Calculated properties

tetragonal CaSnAs₂ in I-42d by HSE06+D3 => computed band gap 1.26 eV
MnGaO3 in C2/m by HSE06 => computed band gap 2.70 eV
Mg3ZnO4 in I-43m by HSE06 => computed band gap 5.28 eV
trigonal ScInI₆ in P-31m by HSE06 => computed band gap 2.17 eV
trigonal MoSeS in P-3m1 by HSE06 => computed band gap 1.22 eV; vs measured: MoSeS (Janus 1H monolayer, P3m1): optical gap = 1.75 eV (monolayer, 77 K, photoluminescence)
Li2CoRuSb2 in P-4m2 by PBEsol => computed band gap 0.00 eV
tetragonal Ag₁₅CuNbP₁₅N₃₂ in I-4 by r2SCANh => computed band gap 2.71 eV
InGa14SbO24 in P1 by r2SCANh => computed band gap 2.21 eV
orthorhombic ordered W₀.₅Mo₀.₅S₂ in Pnma by HSE06 => computed band gap 1.64 eV; vs measured: W0.5Mo0.5S2 (alloy, P63/mmc): band gap = 1.4 eV (photoluminescence at ambient conditions)
SmPtSb in F-43m by HSE06 (remark: 4f levels left out) => computed band gap 0.89 eV
rhombohedral Ga₈Si₄₈Te₇ in R3m by HSE06 => computed band gap 0.43 eV
Ra2OsO6 in Pnnm by r2SCAN => computed band gap 1.45 eV
Al4SnSb2Te in I-4 by G0W0 with spin-orbit coupling => computed band gap 1.48 eV
NaCa3CoO6 in C2/c by HSE06 => computed band gap 1.99 eV
trigonal Al₅CO₄N in P3 by HSE06 => computed band gap 4.72 eV
triclinic Zn₁₁SnTe₈Se₄ in P1 by r2SCAN+rVV10 => computed band gap 0.82 eV